rev-vdW-DF2 gives alpha-CO (P2$_1$3, no. 198) a median optical transition energy E$_{med}$ of 10.05 eV.
SOGGA predicts that As4 La2 Mn1 Ru3 (P-4m2, no. 115) has a net magnetization of 0.3 μ_B/atom.
EAM (force field) predicts that Ag1 Au1 Cu2 (I-4m2, no. 119) has a shear modulus (VRH average) of 29.77 GPa, a modulus of elasticity (Hill average) of 83.11 GPa, a C$_{11}$ of 146.2 GPa, a C$_{12}$ of 130.7 GPa, a C$_{13}$ of 119.8 GPa and a C$_{33}$ of 164.3 GPa.
HSE gives F6 Mg1 Mn1 (P312, no. 149) a max. atomic spin moment m$_s$ of 2.865 μB.
r²SCAN gives Au5 Pd1 (C2/m, no. 12) (keeping the NiAu$_5$ lattice) a DOS within ~0.2 eV of E$_F$ of 0.263 states/eV per atom.
GGA-PBEsol predicts that Mg2AgO6I (R3) (remark: doubtful: two programs disagree under PBEsol) has a formation enthalpy of -1.4 eV atom⁻¹.
PET-MAD-S 1.6 (machine-learned potential) gives Zr2Pt3 (I4/mmm) a formation enthalpy of -1.1 eV atom⁻¹.
HSE predicts that Ag1 Cu1 S1 (Cmcm, no. 63) ((001)-plane biaxial strain: -2%) has a calculated band-gap energy of 0.6 eV. As measured, unstrained Ag1 Cu1 S1 (room-temperature orthorhombic (beta), Cmc21) has a band gap of 1.25 eV (powder, 300 K, diffuse reflectance).
GGA-PBEsol gives Al1 As2 Ga4 N3 (Cm, no. 8) (keeping the In$_4$AlN$_3$As$_2$ lattice) (remark: doubtful: a control may not isolate what it is meant to, or may not be quite as described) a DOS within ~0.2 eV of E$_F$ of 0.108 states/eV per atom.
HSE gives C2 Si7 Sn1 (Cm, no. 8) ((001)-plane biaxial strain: -1.6%) (remark: doubtful) a calculated direct band gap of 0.759 eV.
B3PW91 gives LuSF (P4/nmm) a calculated direct band gap of 2.778 eV.
HSE12 gives Pt3 Re1 Si4 Y2 (P-4m2, no. 115) an atomic volume of 17 Å^3/atom.
mTASK gives monoclinic benzene (C$_6$H$_6$) (P2$_1$/c, no. 14) ((001) biaxial strain, ε$_∥$ = +3%, ε$_⊥$ = 0) (remark: doubtful) a hole effective mass (harmonic mean over directions) of 6.027 m_e.
r²SCAN+D3(BJ) predicts that Br2 Ge1 La2 (P-3m1, no. 164) (keeping the La$_2$SiBr$_2$ lattice) has a C$_{33}$ of 26.30 GPa, a C$_{44}$ of 10.67 GPa and a Hill-averaged Poisson ratio of 0.262.
WC gives Mo1 Ta2 Ti1 (Fm-3m, no. 225) (remark: doubtful: it includes the strain energy of another functional's geometry) a relative total energy (Immm phase taken as zero) of 19.40 meV/atom.
HSE gives Cs1 Hg1 In1 Se2 (Cmme, no. 67) (remark: doubtful: it includes the strain energy of another functional's geometry) a formation enthalpy of -0.5 eV atom⁻¹.